Measurements on CdTe (F-43m) find a band gap of 1.45 eV (bulk). Calculations on CdTe (Pnma, No. 62) with HSE06 yield a theoretical band gap of 1.7 eV. When Ga2O3 (C2/m) is measured, the band gap is 4.85 eV (beta, monoclinic). Calculations on monoclinic Ga2O3 with HSE06 yield a theoretical widest gap near the Fermi level of 4.172 eV and a theoretical gap between filled and empty levels of 4.172 eV. Calculations on Y2Zn2Al (P4/mbm, No. 127) with PET-OMat-S (machine-learned potential) yield a volume of 22 Å³ per atom. Calculations on RuCu3Al6 (P3m1, No. 156) with PBEsol yield a density of states within about 0.4 eV of the Fermi level of 0.220 states/eV per atom. Calculations on a (11-20)-oriented surface of Sc2AsS (R-3m, No. 166) (d_slab = 7.5 Å) with HSE06 (remark: doubtful: it includes the strain energy of another functional's geometry) yield a surface energy of 1.3 J/m². With rev-vdW-DF2, we obtain for a (110)-oriented surface of Lu2ZrO5 (Cmcm, No. 63) (d_slab = 7.6 Å) (remark: doubtful: it includes the strain energy of another functional's geometry) a surface energy of 1.0 J/m². Calculations on a neutral Zn-site vacancy (site 3 of 4) in Cd3Zn4O7 (R3m, No. 160) (42 atoms per supercell) with r2SCAN+rVV10 yield a net spin moment of the cell of 1.952 μB and a largest spin moment on one atom of 0.339 μB. With MACE-MPA-0 (machine-learned potential), we obtain for Pt2Co4Ni3IrAl10 (Cm, No. 8) (remark: doubtful) an energy of mixing from PtCo2Ni2Al5 and PtCo2Ir2Al5 in the R3m structure of 4.887 meV/atom. With EAM (force field), we obtain for a (110)-oriented surface of MoCo2Al (P4/mmm, No. 123) (d_slab = 5.7 Å) a surface energy of 1.7 J/m². With PET-OMat-S (machine-learned potential), we obtain for Mn substituting for Cu in ScNiCu (I4mm) (1 in 9) a substitution energy of 0.7 eV. With PBEsol, we obtain for a neutral As-site vacancy in Y8As3Te4Se (R-3m, No. 166) (32-atom cell, chemical potentials of the pure elements) a defect formation energy of 4.0 eV. With PBEsol, we obtain for L12 HfIr3 a longitudinal speed of sound in a polycrystal of 5.052 km/s, a transverse speed of sound in a polycrystal of 2.840 km/s and an elastic Debye temperature of 380.7 K. With r²SCAN, we obtain for Y2RhZn6 (P-3m1, No. 164) an energy of formation of -0.4 eV per atom. Calculations on a (110)-oriented surface of CrIr5 (P4/mmm, No. 123) (d_slab = 5.7 Å) with r2SCAN+rVV10 yield a density of states within about 0.2 eV of the Fermi level of 1.182 states/eV per atom, a spin polarisation near the Fermi level of 6.77 % and a largest spin moment on one atom of 3.282 μB. Calculations on LaYGa2O6 (R32, No. 155) with HSE06 yield a theoretical band gap of 5.7 eV. With PBEsol, we obtain for a (110)-oriented surface of ScHfIrPd (F-43m, No. 216) (d_slab = 9.2 Å) (remark: doubtful) a density of states within about 0.2 eV of the Fermi level of 0.620 states/eV per atom. With PBEsol, we obtain for neutral Ru on the Ag site in TiRuAgAl (I-4m2, No. 119) (36-atom cell, chemical potentials of the pure elements) a defect formation energy of -1.7 eV. Calculations on Ti4CrCN4 (C2/m, No. 12) with BEEF-vdW (remark: not the ground state) yield a density of states within about 0.4 eV of the Fermi level of 0.439 states/eV per atom, a spin polarisation near the Fermi level of 7.16 % and a largest spin moment on one atom of 2.138 μB. With r²SCAN, we obtain for Mg4PdPtH8 (Cmmm, No. 65) a mean distance from Pt to its 2 nearest neighbours of 1.624 Å. In the lab, bulk SrCu2SiS4 (trigonal) shows a band gap of 3.4 eV. Calculations on the (100) surface of SrCu2SiS4 (I-42m) (15.3 Å film) with HSE03 yield a theoretical band gap of 2.3 eV. With r²SCAN, we obtain for neutral interstitial H in Sc3Ru2Ni (P4/mmm, No. 123) (24 atoms per supercell) a largest shift of a host atom of 0.103 Å. With HISS, we obtain for HfZrZn4 (Immm, No. 71) a density of states within about 0.2 eV of the Fermi level of 0.446 states/eV per atom. With MS-PBEl, we obtain for neutral interstitial Cu in 4H-GeC (32-atom host supercell, Ge-rich regime) (remark: doubtful: it includes the strain energy of another functional's geometry) a defect formation energy of 6.0 eV. Calculations on a (010)-oriented surface of Ba2Au2Sn (Immm, No. 71) (d_slab = 12.8 Å) with PBEsol yield a surface energy of 0.6 J/m².